Calculated properties

With DFT-LDA, we obtain for Fe₈Li₃ZnGe₄ (I4/mmm, tetragonal) a DOS within ~0.4 eV of EF of 0.932 states/eV per atom, a spin polarisation of the electronic states near the Fermi level of -52.09 % and a maximum local spin moment of 1.810 μB. With LDA (VWN), we obtain for TiWInC (P6₃mc, hexagonal) a DOS within ~0.2 eV of EF of 0.415 states/eV per atom. With HSE, we obtain for EuPt₄Ag (F4̄3m, cubic) (remark: not the ground state) a spin polarisation of the electronic states near the Fermi level of 16.89 % and a maximum local spin moment of 6.874 μB. Calculations on gadolinium cuprate (Gd₂CuO₄) (I4/mmm, tetragonal) with PBEsol+DMFT yield a largest paramagnetic-state d-shell local moment at long times of 0.203 μB, a largest unscreened (instantaneous) d-shell local moment of 0.783 μB and a quasiparticle mass enhancement 1/Z of 1.873. Calculations on chlorine (Cl) (Cmce, orthorhombic) (at 3 GPa) with HSE06+D3 yield a V/N of 23.7 A^3/atom. As measured, Cl (Cmce) at ambient pressure has a volume of 29.12 Å³/atom (160 K, diffraction). With r²SCAN, we obtain for TiAu2Ag6 (C2/m) a formation energy from the elements of -0.06 eV atom⁻¹. Calculations on Cd₆InSb (I4/mmm, tetragonal) with OFR2 yield a V/N of 23.3 A^3/atom. Calculations on BaMg2LaFe (P4/mmm) (+2% biaxial strain in the (001) plane, other dimensions held) with TM yield a DOS within ~0.2 eV of EF of 0.924 states/eV per atom, an E_strain of 5.157 meV per atom and an average in-plane stress (tensile positive) of 1.432 GPa.